{"compound": "tetragonal Ba₂Mn₂O₅", "space_group": "I4/mmm, no. 139", "method": "r²SCAN+U", "V/N [Å3/atom]": 14.1}
{"compound": "hexagonal NiWN₂", "space_group": "P6₃/mmc, no. 194", "system": "no spin", "method": "DFT-r2SCAN", "V/N [Å3/atom]": 9.3}
{"compound": "hexagonal MnFe₆Ge₆", "space_group": "P6/mmm, no. 191", "method": "DFT-PBE", "V/N [Å3/atom]": 13.4}
{"compound": "orthorhombic PdPtS₂", "space_group": "Pmmm, no. 47", "system": "no spin", "method": "DFT-r2SCAN", "V/N [Å3/atom]": 18.8}
{"compound": "tetragonal Cs₃CoCl₅", "space_group": "I4/mcm, no. 140", "experimental value": "volume 33.17 Å³/atom (10 K, diffraction)", "method": "r²SCAN+U", "V/N [Å3/atom]": 34.7}
{"compound": "orthorhombic Lu₄BiO₄Br", "space_group": "Imma, no. 74", "method": "DFT-r2SCAN", "V/N [Å3/atom]": 18.2}
{"compound": "CoMnF6", "space_group": "R-3", "method": "PBE+U", "V/N [Å3/atom]": 12.9}
{"compound": "monoclinic La₂MnGaO₆", "space_group": "C2/m, no. 12", "method": "DFT-r2SCAN", "V/N [Å3/atom]": 12.0}